DFT results

- molybdenum tetraphosphide (MoP4) [C2/c, no. 15]: GGA-PBEsol lattice parameter along the a axis 5.294 Å, cell parameter along the b axis 11.12 Å, unit-cell parameter c 5.778 Å, density ρ 4.584 g/cm³, average distance from each atom to its closest neighbor 2.238 Å, cell angle beta (conventional cell) 110.5 ° [observed: a = 5.313, b = 11.139, c = 5.82 Å (on the paper's own axes)]
- A15 Nb3Ga [Pm-3n, no. 223]: GGA-PBEsol calculated energy gap 0.00 eV [observed: band gap = 0 eV (a metal, no gap)]